First-principles data

Within PET-OMAD-S (machine-learned potential), a neutral tantalum monovacancy (V_{Ta}) (6-fold site) in TaN (P-62m, #189) (36-atom cell, Ta-rich growth conditions) is found to have a formation energy of 3.7 eV.
The (001) surface of TiRuSi (Pnma) (3.6 Å film) was studied in PBE, where its surface energy per unit area equals 2.3 J/m².
Within HSE06, Si is found to have a calculated E_gap of 1.2 eV. Measurements on Si (Fd-3m) find a band gap of 1.12 eV (diamond cubic, 300 K, absorptance spectroscopy with Tauc analysis).
Within r2SCAN, a neutral silicon monovacancy (V_{Si}) (site 4 of 5) in Ge3Si5 (Cm, #8) (32-atom cell, Ge-rich growth conditions) (remark: doubtful: it includes the strain energy of another functional's geometry) is found to have a formation energy of 3.7 eV.